DFT results

| crystal | space group | case | functional | remark | result | observed |
|---|---|---|---|---|---|---|
| Zn4OSe3 | P-43m | - | hybrid DFT (HSE06) | - | lattice thermal conductivity κa at 300 K (Boltzmann transport, HSE06 hybrid functional) 8.07 W/m-K; HSE06-BTE κl ∥ b at 300 K 8.07 W/m-K; BTE-predicted c-direction phonon thermal conductivity κph at 300 K in HSE06 8.07 W/m-K; phonon MFP at 50% of cumulative κL at 300 K from the HSE06 Boltzmann transport equation 70.3 nm; average isotopically pure lattice thermal conductivity at 300 K (BTE, HSE06) 8.37 W/m-K; Γ_4ph/Γ_total of heat-carrying modes (300 K, BTE, HSE06) 16.5 % | - |
| Fe2PdAl2B2 | Cmmm | - | DFT (r2SCAN) | - | ρ 6.60 g cm⁻³; E_hull (compound itself excluded from the hull) 31 meV per atom; atomization energy per atom 5.18 eV/atom; D(EF) 0.27 per eV per atom | - |
| ordered Mg0.5Hg0.5Se | I-42d | temperature: 300, bands: hse06, carriers: holes, doping: 19 | phonons at Γ and the response to a field (r2SCAN+rVV10) | - | static relative permittivity supplied to AMSET 12.7; effective polar optical phonon energy ħω_po 16 meV | - |
| YPt2Sn | P6_3/mmc | - | DFT (r2SCAN) | - | ρ 12.30 g cm⁻³; E_hull (compound itself excluded from the hull) -32 meV per atom; atomization energy per atom 5.77 eV/atom; D(EF) 0.44 per eV per atom | - |
| Hg2ZnS3 | Cc | temperature: 300 | Boltzmann equation in r2SCAN+rVV10 | - | orientation-averaged phonon thermal conductivity at 300 K from r²SCAN Boltzmann transport calculations 0.50 W/m-K; vdW-corrected r2SCAN phonon thermal conductivity κph in the direction of poorest heat conduction at 300 K 0.393 W/m-K; ratio of largest to smallest principal lattice thermal conductivity at 300 K from the phonon Boltzmann equation at the r²SCAN level 1.73; mean phonon Γ/ω at 300 K (r2SCAN BTE) 6.51 %; fraction of the phonon thermal conductivity carried by interband tunneling at 300 K (r2SCAN BTE) 31.32 % | - |
| Ga8O5(BO4)(BO3)3(10-1) | Cm | - | DFT (r2SCAN) | - | γ_surf 1.01 J m-2 | - |
| CrTaO4 | C2/m | - | r2SCAN+U | - | shear modulus 78 GPa; E 205 GPa | CrTaO4 (alloy, P42/mnm): shear modulus = 107 GPa, Young's modulus = 268 GPa |
| BaPdSn | P2_1/c | - | DFT (r2SCAN) | - | average volume per atom 29.3 Å³/atom | - |
| Sb2TeS2(201) | C2/m | - | r2SCAN+rVV10 | - | γ_surf 0.20 J m-2 | - |
| V6Mo5Fe | Immm | - | DFT (r2SCAN) | - | hyperbolic bandwidth 0.00 eV; CIELAB chroma 4; lightness index L* 82; a* value -1; CIE 1976 colour parameter b* 3; minimum plasma energy over polarizations 5.58 eV | - |
| ThZn3 | P63/mmc | - | DFT (r2SCAN) | - | ρ 8.94 g cm⁻³; atomization energy per atom 2.87 eV/atom; D(EF) 0.56 per eV per atom | - |
| Sr3CaPd | Cm | - | DFT (r2SCAN) | - | average volume per atom 40.9 Å³/atom | - |
| NdFeGe2 | Cmcm | spin polarisation off | DFT (r2SCAN) | 4f levels left out | calculated band gap Eg 0.00 eV | - |
| Nd2MgNi2 | P4/mbm | - | DFT (r2SCAN) | - | formation energy per atom -0.25 eV/atom | - |
| h-YInO3 | - | - | DFT (r2SCAN) | - | formation energy per atom -2.86 eV/atom | - |
| Sc2IrO6 | P4_2/mnm | - | Boltzmann equation in r2SCAN | - | fraction of the phonon thermal conductivity carried by interband tunneling at 300 K (r2SCAN BTE) 2.52 %; r2SCAN average phonon linewidth-to-frequency ratio at 300 K 1.6 % | - |
| AgNbS2 | P63/mmc | - | r2SCAN+rVV10 | - | formation energy per atom -0.95 eV/atom | - |
| CrO(PO4) | Pnma | - | hybrid DFT (HSE06) | - | calculated band gap Eg 3.14 eV | - |
| InAlO3 | P63/mmc | - | HSEsol | - | formation energy per atom -2.45 eV/atom | - |
| KAlTe2 | I4/mcm | (100) surface | DFT (r2SCAN) | - | γ_surf 0.20 J m-2 | - |
| CdGa4As4S | R3m | - | r2SCAN+rVV10 | - | ρ 5.23 g cm⁻³; E_hull (compound itself excluded from the hull) 7 meV per atom; atomization energy per atom 3.38 eV/atom | - |
| SrCaGa4O8 | P21 | - | DFT (r2SCAN) | - | ρ 4.56 g cm⁻³; E_hull (compound itself excluded from the hull) 9 meV per atom; atomization energy per atom 5.13 eV/atom | - |
| Ba2CaRh | Immm | - | r2SCAN+rVV10 | - | shear modulus 10 GPa; E 24 GPa | - |
| Ag2SiO3 | P2_12_12_1 | - | MPB, on r2SCAN with the gap of HSE06 | - | shortest wavelength with anomalous dispersion in a waveguide 894 nm | - |
| BaDy2NiO5 | Immm | - | r2SCAN+U | 4f moments left out | net magnetization 0.00 Bohr magnetons per atom | - |
| ordered In0.75Ga0.25N | Cm | - | strained cells' stresses (r2SCAN) | - | longitudinal modulus used as AMSET input 237 GPa | - |
| ZrRhCu2(112) | I4/mmm | - | r2SCAN+rVV10 | - | γ_surf 2.10 J m-2 | - |
| ZrSeS | P2_1/m | - | r2SCAN+rVV10 | - | average volume per atom 24.4 Å³/atom | - |
| Sr2GaTaO6(121) | I4/m | - | DFT (r2SCAN) | may be polar | γ_surf 1.89 J m-2 | - |
| CuZn2AlTe4 | I-42m | - | DFT (r2SCAN) | - | net magnetization 0.00 Bohr magnetons per atom | - |
| Sn4SiS6 | Cc | - | r2SCAN+rVV10 | - | shear modulus 7 GPa; E 18 GPa | - |
| CsBr3 | Pnma | - | G0W0@r2SCAN | - | G₀W₀ onset energy for fast impact ionization by hot electrons 10.21 eV; calculated G0W0 band gap used for the impact ionization rates 4.68 eV; G0W0 onset energy for rapid impact ionization by hot holes 12.8 eV; one-shot GW lifetime of electrons 15 eV above the bottom of the conduction band 1.90 fs | - |